Calculated properties

crystal  symmetry  observed  method  remark  result
K2BeFeF6  I4/mmm  -  r2SCAN+U  -  largest atomic magnetic moment 3.44 μ_B; magnetic polarization J 0.00 T; magnetic energy difference ΔE = E_other − EFM (lowest-energy other order) -1 meV per magnetic atom
molybdenum manganese gallium carbide MoMnGaC  P6_3mc  -  r2SCAN meta-GGA  -  largest atomic magnetic moment 2.31 μ_B; magnetic polarization J 0.49 T; spin polarization ratio at the Fermi energy (absolute value) 57 %; magnetic energy difference ΔE = E_other − EFM (lowest-energy other order) 6 meV per magnetic atom
cobalt tin fluoride CoSnF6  R-3  -  r2SCAN+U  -  largest atomic magnetic moment 2.66 μ_B; magnetic polarization J 0.00 T; magnetic energy difference ΔE = E_other − EFM (lowest-energy other order) -1 meV per magnetic atom
Co2NiBe2B  Cmcm  -  r2SCAN meta-GGA  the magnetic order is undecided  largest atomic magnetic moment 1.74 μ_B; magnetic polarization J 0.00 T; spin polarization ratio at the Fermi energy (absolute value) 0.0 %; magnetic energy difference ΔE = E_other − EFM (lowest-energy other order) -2 meV per magnetic atom
ZnNi2WO6  R3  -  r2SCAN meta-GGA  -  largest atomic magnetic moment 1.62 μ_B; magnetic polarization J 0.00 T; magnetic energy difference ΔE = E_other − EFM (lowest-energy other order) -6 meV per magnetic atom
LaNiBH  P4/nmm  -  r2SCAN+rVV10  the magnetic order is undecided  largest atomic magnetic moment 0.24 μ_B; magnetic polarization J 0.06 T; spin polarization ratio at the Fermi energy (absolute value) 7 %; magnetic energy difference ΔE = E_other − EFM (lowest-energy other order) 1 meV per magnetic atom
rubidium cobalt phosphide RbCoP  P4/nmm  -  r2SCAN+rVV10  the magnetic order is undecided  largest atomic magnetic moment 0.35 μ_B; magnetic polarization J 0.05 T; spin polarization ratio at the Fermi energy (absolute value) 33 %; magnetic energy difference ΔE = E_other − EFM (lowest-energy other order) 0.0 meV per magnetic atom
Fe-Rh-Pd compound Fe2RhPd  I4/mmm  -  r2SCAN meta-GGA  -  largest atomic magnetic moment 3.39 μ_B; magnetic polarization J 0.00 T; spin polarization ratio at the Fermi energy (absolute value) 0.0 %; magnetic energy difference ΔE = E_other − EFM (lowest-energy other order) -43 meV per magnetic atom
cobalt iridium beryllium boride CoIrBeB2  P4/nmm  -  r2SCAN meta-GGA  the magnetic order is undecided  largest atomic magnetic moment 0.46 μ_B; magnetic polarization J 0.08 T; spin polarization ratio at the Fermi energy (absolute value) 46 %; magnetic energy difference ΔE = E_other − EFM (lowest-energy other order) 0.0 meV per magnetic atom
YMn2PN  Cmcm  -  r2SCAN meta-GGA  -  largest atomic magnetic moment 2.74 μ_B; magnetic polarization J 0.00 T; spin polarization ratio at the Fermi energy (absolute value) 0.0 %; magnetic energy difference ΔE = E_other − EFM (lowest-energy other order) -191 meV per magnetic atom
Mn-Cu-Ag compound Mn3CuAg  P4/nmm  -  r2SCAN meta-GGA  -  largest atomic magnetic moment 3.89 μ_B; magnetic polarization J 0.00 T; spin polarization ratio at the Fermi energy (absolute value) 0.0 %
cadmium chromium selenide Cd3CrSe4  P-42m  -  r2SCAN meta-GGA  the magnetic order is undecided  largest atomic magnetic moment 3.46 μ_B; magnetic polarization J 0.00 T; spin polarization ratio at the Fermi energy (absolute value) 0.0 %; magnetic energy difference ΔE = E_other − EFM (lowest-energy other order) -0.6 meV per magnetic atom
Rh3Pd3Pt4H2  P-4m2  -  r2SCAN meta-GGA  the magnetic order is undecided  largest atomic magnetic moment 0.17 μ_B; magnetic polarization J 0.07 T; spin polarization ratio at the Fermi energy (absolute value) 5 %; magnetic energy difference ΔE = E_other − EFM (lowest-energy other order) 0.0 meV per magnetic atom
NiMnIn2O6  R3  NiMnIn2O6 (P21/c): ordered moment = 3 μB (for Mn, 1.5 K, neutron powder diffraction)  r2SCAN+U  -  largest atomic magnetic moment 2.77 μ_B; magnetic polarization J 0.53 T; magnetic energy difference ΔE = E_other − EFM (lowest-energy other order) 6.4 meV per magnetic atom
rubidium chromium tin sulfide RbCrSnS4  Pm  -  r2SCAN+rVV10  -  largest atomic magnetic moment 2.76 μ_B; magnetic polarization J 0.00 T; magnetic energy difference ΔE = E_other − EFM (lowest-energy other order) -21 meV per magnetic atom
iron zinc boride Fe4ZnB4  P-4m2  -  r2SCAN meta-GGA  -  largest atomic magnetic moment 2.10 μ_B; magnetic polarization J 1.14 T; spin polarization ratio at the Fermi energy (absolute value) 24 %; magnetic energy difference ΔE = E_other − EFM (lowest-energy other order) 6 meV per magnetic atom
Ni3Zn2  I4/mmm  -  r2SCAN meta-GGA  -  largest atomic magnetic moment 0.28 μ_B; magnetic polarization J 0.00 T; spin polarization ratio at the Fermi energy (absolute value) 0.0 %; magnetic energy difference ΔE = E_other − EFM (lowest-energy other order) -0.8 meV per magnetic atom
YCdGa  P-6m2  -  r2SCAN meta-GGA  the magnetic order is undecided  largest atomic magnetic moment 0.06 μ_B; magnetic polarization J 0.02 T; spin polarization ratio at the Fermi energy (absolute value) 10 %; magnetic energy difference ΔE = E_other − EFM (lowest-energy other order) 1 meV per magnetic atom
Zr-Ti-Pt compound Zr2TiPt  P4_2/mmc  -  r2SCAN meta-GGA  -  largest atomic magnetic moment 0.50 μ_B; magnetic polarization J 0.00 T; spin polarization ratio at the Fermi energy (absolute value) 0.0 %; magnetic energy difference ΔE = E_other − EFM (lowest-energy other order) -4 meV per magnetic atom
vanadium molybdenum nitride VMoN2  P6_3/mmc  -  r2SCAN meta-GGA  -  largest atomic magnetic moment 1.23 μ_B; magnetic polarization J 0.00 T; spin polarization ratio at the Fermi energy (absolute value) 0.0 %; magnetic energy difference ΔE = E_other − EFM (lowest-energy other order) -107 meV per magnetic atom
barium bismuth sulfide Ba4BiS5  I4/m  -  r2SCAN+rVV10  -  largest atomic magnetic moment 0.07 μ_B; magnetic polarization J 0.01 T; spin polarization ratio at the Fermi energy (absolute value) 7 %
VMn  Pm-3m  -  r2SCAN meta-GGA  -  largest atomic magnetic moment 2.62 μ_B; magnetic polarization J 0.09 T; spin polarization ratio at the Fermi energy (absolute value) 6 %
BiNbHTe  R3m  -  r2SCAN meta-GGA  -  largest atomic magnetic moment 0.22 μ_B; magnetic polarization J 0.07 T; spin polarization ratio at the Fermi energy (absolute value) 18 %; magnetic energy difference ΔE = E_other − EFM (lowest-energy other order) 0.0 meV per magnetic atom
RbLi6Te  P4/mmm  -  r2SCAN+rVV10  -  largest atomic magnetic moment 0.08 μ_B; magnetic polarization J 0.04 T; spin polarization ratio at the Fermi energy (absolute value) 1 %; magnetic energy difference ΔE = E_other − EFM (lowest-energy other order) 14 meV per magnetic atom
La-Ho-Zn compound LaHoZn2  Fm-3m  -  r2SCAN meta-GGA  4f moments left out; the magnetic order is undecided  largest atomic magnetic moment 0.08 μ_B; magnetic polarization J 0.05 T; spin polarization ratio at the Fermi energy (absolute value) 18 %; magnetic energy difference ΔE = E_other − EFM (lowest-energy other order) 1 meV per magnetic atom
W-Cr-Mn-Al compound WCrMnAl  F-43m  -  DFT (PBE)  -  largest atomic magnetic moment 1.24 μ_B; magnetic polarization J 0.44 T; spin polarization ratio at the Fermi energy (absolute value) 94 %; magnetic energy difference ΔE = E_other − EFM (lowest-energy other order) 48 meV per magnetic atom
BaCrS2Br  P4/mmm  -  r2SCAN+rVV10  -  largest atomic magnetic moment 2.89 μ_B; magnetic polarization J 0.00 T; spin polarization ratio at the Fermi energy (absolute value) 0.0 %; magnetic energy difference ΔE = E_other − EFM (lowest-energy other order) -86 meV per magnetic atom
MnSbTe2I  P3m1  -  r2SCAN+rVV10  -  largest atomic magnetic moment 4.49 μ_B; magnetic polarization J 0.00 T; magnetic energy difference ΔE = E_other − EFM (lowest-energy other order) -2 meV per magnetic atom
EuTh2B6C3  R-3m  -  r2SCAN meta-GGA  the magnetic order is undecided  largest atomic magnetic moment 6.55 μ_B; magnetic polarization J 0.00 T; spin polarization ratio at the Fermi energy (absolute value) 0.0 %; magnetic energy difference ΔE = E_other − EFM (lowest-energy other order) -3 meV per magnetic atom
scandium oxide ScO  Pm-3m  -  r2SCAN meta-GGA  -  largest atomic magnetic moment 0.16 μ_B; magnetic polarization J 0.14 T; spin polarization ratio at the Fermi energy (absolute value) 73 %; magnetic energy difference ΔE = E_other − EFM (lowest-energy other order) 10.6 meV per magnetic atom
cobalt telluride CoTe2  Pnnm  -  DFT (PBEsol)  -  largest atomic magnetic moment 0.19 μ_B; magnetic polarization J 0.04 T; spin polarization ratio at the Fermi energy (absolute value) 6 %
half-Heusler VNiSb  -  -  r2SCAN meta-GGA  -  largest atomic magnetic moment 1.91 μ_B; magnetic polarization J 0.46 T; spin polarization ratio at the Fermi energy (absolute value) 100 %; magnetic energy difference ΔE = E_other − EFM (lowest-energy other order) 41 meV per magnetic atom